With PBE+U, we obtain for Mn2BaGe2O8 (P-1) a lattice constant a of 5.289 Å, a lattice constant b of 5.361 Å and a lattice constant c of 8.488 Å.

With PBEsol, we obtain for MgGeSb2 (Pna21) a lattice constant a of 7.605 Å, a lattice constant b of 9.012 Å, a lattice constant c of 7.289 Å, a density of 4.527 g/cm³, a mean distance to the nearest neighbour of 2.676 Å and a shortest distance from Ge to its first shell of neighbours of 2.631 Å.

Calculations on MnNi6Ge6 (manganese nickel germanide) (P6/mmm) with PBE yield a lattice constant a of 5.066 Å and a lattice constant c of 7.760 Å.

Calculations on In2GaAl2Sb5 (indium gallium aluminum antimonide) (R3m) (+0.5% strain applied along the [1-100] axis) with PBE yield a lattice constant a of 4.532 Å, a lattice constant c of 55.37 Å, a density of 4.885 g/cm³, a mean distance to the nearest neighbour of 2.729 Å, a shortest distance from Ga to its first shell of neighbours of 2.691 Å and a longest distance from Ga to its first shell of neighbours of 2.747 Å.

Calculations on ZnInGaTe4 (zinc indium gallium telluride) (C2) ((001)-plane biaxial strain: -3%) with r²SCAN yield a lattice constant a of 8.704 Å, a lattice constant b of 11.98 Å, a lattice constant c of 6.025 Å, a density of 5.828 g/cm³, a mean distance to the nearest neighbour of 2.649 Å and a shortest distance from In to its first shell of neighbours of 2.780 Å.

With PBE, we obtain for Si7Ge4Sn3 (Cm) a lattice constant a of 17.90 Å, a lattice constant b of 4.094 Å, a lattice constant c of 10.04 Å, a density of 4.116 g/cm³, a mean distance to the nearest neighbour of 2.449 Å and a β of the conventional cell of 112.3 °.

With PBE+U, we obtain for CoAg2Si2O6 (Fdd2) a lattice constant a of 7.773 Å, a lattice constant b of 21.65 Å and a lattice constant c of 7.374 Å.

Calculations on wurtzite InN (P63mc) (P = 3 GPa) with PBEsol yield a lattice constant a of 3.513 Å, a lattice constant c of 5.672 Å, a density of 7.058 g/cm³, a mean distance to the nearest neighbour of 2.141 Å, a shortest distance from N to its first shell of neighbours of 2.141 Å and a longest distance from N to its first shell of neighbours of 2.150 Å. When InN (hexagonal, P63mc) at ambient pressure is measured, a = 3.54, c = 5.704 Å. When InN (wurtzite, P63mc) at ambient pressure is measured, the density is 6.88 g/cm³ (300 K).

Calculations on Ta4Nb4SiCN4 (C222) with PBEsol yield a lattice constant a of 6.307 Å, a lattice constant b of 8.854 Å, a lattice constant c of 6.409 Å, a density of 11.06 g/cm³, a mean distance to the nearest neighbour of 2.138 Å and a shortest distance from C to its first shell of neighbours of 2.095 Å.

With PBEsol, we obtain for Pb3Si5C4 (P3m1) (P = 12 GPa) a lattice constant a of 3.231 Å, a lattice constant c of 20.22 Å, a density of 7.358 g/cm³, a mean distance to the nearest neighbour of 2.016 Å, a shortest distance from C to its first shell of neighbours of 1.613 Å and a longest distance from C to its first shell of neighbours of 1.813 Å.

Calculations on Cu2SSe (P3m1) (at 15 GPa) with PBE yield a lattice constant a of 3.704 Å, a lattice constant c of 16.27 Å, a density of 6.139 g/cm³, a mean distance to the nearest neighbour of 2.209 Å, a shortest distance from Cu to its first shell of neighbours of 2.175 Å and a longest distance from Cu to its first shell of neighbours of 2.295 Å.

Calculations on NaLiFe2F6 (sodium lithium iron fluoride) (Amm2) (+2% strain applied along the [001] axis) with PBEsol yield a lattice constant a of 7.385 Å, a lattice constant b of 2.804 Å, a lattice constant c of 10.38 Å, a density of 3.949 g/cm³, a mean distance to the nearest neighbour of 2.074 Å and a shortest distance from Fe to its first shell of neighbours of 2.043 Å.

With r²SCAN, we obtain for Zr2CN (R-3m) ((0001)-plane biaxial strain: +1%) a lattice constant a of 3.321 Å, a lattice constant c of 16.04 Å, a density of 6.778 g/cm³, a mean distance to the nearest neighbour of 2.333 Å, a shortest distance from Zr to its first shell of neighbours of 2.329 Å and a longest distance from Zr to its first shell of neighbours of 2.345 Å.

Calculations on Ta2Nb3C5 (Immm) (-0.75% uniaxial strain along [100]) with r²SCAN yield a lattice constant a of 3.138 Å, a lattice constant b of 4.484 Å, a lattice constant c of 15.86 Å, a density of 10.42 g/cm³, a mean distance to the nearest neighbour of 2.227 Å and a shortest distance from Ta to its first shell of neighbours of 2.216 Å.

With PBEsol, we obtain for PbF2 (Fm-3m) (+1.5% biaxial strain in the (111) plane) a lattice constant a of 5.918 Å, a density of 7.864 g/cm³, a mean distance to the nearest neighbour of 2.531 Å, a shortest distance from F to its first shell of neighbours of 2.531 Å, a longest distance from F to its first shell of neighbours of 2.573 Å and a strain normal to the (111) plane of -1.695 %. When unstrained PbF2 (CaF2 type (C1), Fm-3m) is measured, a = 5.93 Å (phase stable above 200 C). When unstrained PbF2 (CaF2 type, Fm-3m) is measured, the density is 7.66 g/cm³.

Calculations on GaAlN2 (P3m1) (P3m1 order with 50% unlike pairs) with PBE yield a lattice constant a of 3.172 Å, a lattice constant c of 10.29 Å, a density of 4.623 g/cm³ and a mean distance to the nearest neighbour of 1.922 Å.

With LDA, we obtain for intermetallic Mg3Al4 (C2/m) a lattice constant a of 9.780 Å, a lattice constant b of 2.944 Å, a lattice constant c of 8.839 Å, a density of 2.369 g/cm³, a mean distance to the nearest neighbour of 2.904 Å and a β of the conventional cell of 95.16 °.

Calculations on InGa3AlP5 (indium gallium aluminum phosphide) (R3m) with r²SCAN yield a lattice constant a of 3.919 Å, a lattice constant c of 48.19 Å, a density of 3.931 g/cm³, a mean distance to the nearest neighbour of 2.376 Å, a shortest distance from P to its first shell of neighbours of 2.353 Å and a longest distance from P to its first shell of neighbours of 2.546 Å.

Calculations on TaSiC2 (P3m1) ((0001)-plane biaxial strain: +2.25%) with PBE yield a lattice constant a of 3.294 Å, a lattice constant c of 10.87 Å, a density of 7.578 g/cm³, a mean distance to the nearest neighbour of 1.986 Å, a shortest distance from Ta to its first shell of neighbours of 2.045 Å and a longest distance from Ta to its first shell of neighbours of 2.174 Å.

With PBEsol, we obtain for AlBNAs (R3m) ((10-10)-plane biaxial strain: -0.75%) a lattice constant a of 3.250 Å, a lattice constant c of 16.14 Å, a density of 4.300 g/cm³, a mean distance to the nearest neighbour of 1.784 Å, a shortest distance from B to its first shell of neighbours of 1.577 Å and a longest distance from B to its first shell of neighbours of 1.577 Å.

With PBEsol, we obtain for lonsdaleite Ge (P = 3 GPa) a lattice constant a of 3.942 Å, a lattice constant c of 6.497 Å, a density of 5.518 g/cm³, a mean distance to the nearest neighbour of 2.418 Å, a shortest distance from Ge to its first shell of neighbours of 2.418 Å and a longest distance from Ge to its first shell of neighbours of 2.431 Å. When Ge (P63/mmc) is measured, a = 3.986, c = 6.577 Å (nanostructure, synchrotron X-ray diffraction). When Ge (cubic, Fd-3m) at ambient pressure is measured, the density is 5.33 g/cm³ (298 K).

With PBEsol, we obtain for LaBa2SbO6 (C2/m) a lattice constant a of 10.52 Å, a lattice constant b of 6.072 Å, a lattice constant c of 6.137 Å, a density of 6.548 g/cm³, a mean distance to the nearest neighbour of 2.189 Å and a β of the conventional cell of 125.2 °.

With r²SCAN, we obtain for Cs2TiF6 (cesium titanium fluoride) (P-3m1) (+2.4% strain applied along the [1-100] axis) a lattice constant a of 6.305 Å, a lattice constant c of 4.917 Å, a density of 4.265 g/cm³, a mean distance to the nearest neighbour of 2.159 Å, a shortest distance from F to its first shell of neighbours of 1.884 Å and a longest distance from F to its first shell of neighbours of 1.887 Å. When unstrained Cs2TiF6 (P-3m1) is measured, the density is 4.1 g/cm³. When unstrained Cs2TiF6 (hexagonal, P-3m1) is measured, a = 6.15, c = 4.96 Å (X-ray diffraction).

With PBE, we obtain for Zn6S3Se2Te (P3m1) a lattice constant a of 4.003 Å, a lattice constant c of 19.63 Å, a density of 4.718 g/cm³ and a mean distance to the nearest neighbour of 2.409 Å.

Calculations on CuO (copper oxide) (P42/mmc) ((001)-plane biaxial strain: +1.2%) with PBEsol yield a lattice constant a of 2.932 Å, a lattice constant c of 5.056 Å, a density of 6.078 g/cm³, a mean distance to the nearest neighbour of 1.936 Å, a shortest distance from Cu to its first shell of neighbours of 1.936 Å and a longest distance from Cu to its first shell of neighbours of 1.936 Å. Measurements on unstrained CuO (tenorite, C2/c) find a density of 6.4 g/cm³.

Calculations on intermetallic Ni4MgSn (P-6m2) (P = 10 GPa) with PBEsol yield a lattice constant a of 4.115 Å, a lattice constant c of 4.978 Å, a density of 8.595 g/cm³, a mean distance to the nearest neighbour of 2.400 Å and a mean distance from the Sn site to its 11 nearest neighbours of 2.568 Å.

With rev-vdW-DF2, we obtain for CuSb4AlTe8 (C2/m) (-1% strain applied along the [010] axis) a lattice constant a of 26.98 Å, a lattice constant b of 4.197 Å, a lattice constant c of 7.326 Å, a density of 6.429 g/cm³, a mean distance to the nearest neighbour of 2.908 Å and a shortest distance from Sb to its first shell of neighbours of 2.922 Å.

Calculations on SrGa2As2 (strontium gallium arsenide) (P21/c) ((001)-plane biaxial strain: -1%) with PBEsol yield a lattice constant a of 7.169 Å, a lattice constant b of 9.622 Å, a lattice constant c of 7.501 Å, a density of 5.368 g/cm³, a mean distance to the nearest neighbour of 2.609 Å and a shortest distance from Sr to its first shell of neighbours of 3.123 Å. When unstrained SrGa2As2 (monoclinic, P2/m) is measured, the density is 5.175 g/cm³ (200 K, X-ray density).

With PBEsol, we obtain for cubic perovskite SrFeO3 (Pm-3m) a lattice constant a of 3.796 Å, a density of 5.814 g/cm³ and a mean distance to the nearest neighbour of 2.055 Å. Experimentally, it has a = 3.87 Å (perovskite) and a density of 5.488 g/cm³ (perovskite, from unit-cell volume).

Calculations on Ba3Cd2Sb4 (barium cadmium antimonide) (C2/m) with PBE yield a lattice constant a of 18.13 Å, a lattice constant b of 4.933 Å, a lattice constant c of 7.823 Å, a density of 5.753 g/cm³, a mean distance to the nearest neighbour of 3.138 Å and a β of the conventional cell of 112.0 °. As measured, it has a = 17.835, b = 4.867, c = 7.684 Å (120 K, X-ray diffraction, on the paper's own axes).

Calculations on Sr3CuFe2O6 (strontium copper iron oxide) (P4/mmm) with PBE yield a lattice constant a of 3.944 Å, a lattice constant c of 10.63 Å, a density of 5.367 g/cm³, a mean distance to the nearest neighbour of 2.131 Å, a shortest distance from Cu to its first shell of neighbours of 1.972 Å and a longest distance from Cu to its first shell of neighbours of 1.972 Å.

Calculations on intermetallic MgAl3 (Cmmm) ((001)-plane biaxial strain: -3%) with PBEsol yield a lattice constant a of 5.641 Å, a lattice constant b of 7.918 Å, a lattice constant c of 3.029 Å, a density of 2.584 g/cm³, a mean distance to the nearest neighbour of 2.820 Å and a shortest distance from Mg to its first shell of neighbours of 2.820 Å.